Computed values

Q: What does r2SCAN+rVV10 give for the yttrium bismuth iodide Y2BiI2 (space group P-3m1)?
A: The atomic volume is 35.2 Å³/atom.

Q: What does r²SCAN give for Pt2O3F2 (space group C2/m)?
A: The atomic volume is 12.4 Å³/atom.

Q: What does PBE give for the thorium ruthenium hydride ThRuH3 (space group Pm-3m)?
A: The atomic volume is 10.6 Å³/atom.

Task: estimate the r2SCAN+rVV10 result for KUO3F (space group I4mm).
Answer: atomic volume 19.9 Å³/atom

Q: What does r²SCAN give for Cs2MoO4 (space group Fd-3m)?
A: The atomic volume is 22.5 Å³/atom.
In experiments on Cs2MoO4 (Pnma), the volume is 23.15 Å³/atom (diffraction).

Q: What does vdW-DF3-opt2 give for LiBrO3·H2O (space group P1)?
A: The atomic volume is 11.2 Å³/atom.

Q: What does r²SCAN give for Zr5CSb3 (space group P63/mcm)?
A: The atomic volume is 20.0 Å³/atom.

Task: estimate the r2SCAN+rVV10 result for K2BaCu3Sb3 (space group R-3c).
Answer: atomic volume 28.6 Å³/atom

Q: What does r²SCAN give for PbFCl-type YOCl?
A: The atomic volume is 16.9 Å³/atom.
As measured, it has a volume of 16.75 Å³/atom (diffraction).

Q: What does HSE06 give for Li2ZrTeO6 (space group R3)?
A: The atomic volume is 10.7 Å³/atom.
In experiments on it, the volume is 10.69 Å³/atom (diffraction).

Task: estimate the r²SCAN result for Sc2B2O5F2 (space group I-42m).
Answer: atomic volume 11.6 Å³/atom

Task: estimate the r2SCAN+rVV10 result for the rubidium potassium thallium chloride RbK2Tl2Cl5 (space group Immm).
Answer: atomic volume 31.9 Å³/atom

Q: What does r²SCAN give for LuPd3 intermetallic (space group Pm-3m)?
A: The atomic volume is 16.6 Å³/atom.
In experiments on it, the volume is 16.35 Å³/atom (diffraction).

Q: What does r2SCAN+rVV10 give for the lanthanum nickel iodide La2Ni2I (space group P21/m)?
A: The atomic volume is 25.8 Å³/atom.

Task: estimate the r²SCAN result for Zn4TeI6 (space group F-43m).
Answer: atomic volume 40.4 Å³/atom

Q: What does r²SCAN give for Th2Re3Al intermetallic (space group P63/mmc)?
A: The atomic volume is 19.8 Å³/atom.

Task: estimate the r²SCAN result for the sodium palladium arsenide Na8Pd3As (space group P3m1) (non-spin-polarized).
Answer: atomic volume 27.7 Å³/atom

Task: estimate the r²SCAN result for Th2COCl2 (space group P-4m2).
Answer: atomic volume 19.9 Å³/atom

Task: estimate the PBEsol result for Nb2ReAl intermetallic (space group Fm-3m).
Answer: atomic volume 16.1 Å³/atom

Task: estimate the r²SCAN result for LiBH4 (space group Cc) (non-spin-polarized).
Answer: atomic volume 8.3 Å³/atom

Q: What does r2SCAN+rVV10 give for CsN3 (space group C2/m)?
A: The atomic volume is 20.0 Å³/atom.

Q: What does HSE06 give for Sc2TeO6 (space group P312)?
A: The atomic volume is 11.8 Å³/atom.

Task: estimate the r2SCAN+rVV10 result for the strontium hafnium nitride SrHf2N3 (space group P-3m1).
Answer: atomic volume 13.2 Å³/atom

Task: estimate the r2SCAN+rVV10 result for the potassium platinum arsenide K2PtAs2 (space group Cmcm).
Answer: atomic volume 29.4 Å³/atom

Task: estimate the r2SCAN+rVV10 result for the barium beryllium arsenide BaBeAs2 (space group I4/mmm).
Answer: atomic volume 22.5 Å³/atom

Q: What does r2SCAN+D4 give for AsOCl (space group P21/c)?
A: The atomic volume is 22.2 Å³/atom.

Task: estimate the r²SCAN result for the scandium gold germanide ScAuGe (space group F-43m).
Answer: atomic volume 20.2 Å³/atom
In experiments on ScAuGe (P63mc), the volume is 18.34 Å³/atom (diffraction).

Task: estimate the r²SCAN result for KBi2SbO6 (space group R3).
Answer: atomic volume 16.1 Å³/atom

Q: What does r²SCAN give for MgNi2Zn (space group I4/mmm)?
A: The atomic volume is 12.4 Å³/atom.

Task: estimate the r²SCAN result for BiInTeSe2 (space group R3m).
Answer: atomic volume 30.6 Å³/atom

Q: What does r²SCAN give for La4Bi3Te (space group Pm-3m)?
A: The atomic volume is 36.2 Å³/atom.

Task: estimate the r2SCAN+rVV10 result for KAlHF3 (space group P4bm).
Answer: atomic volume 12.6 Å³/atom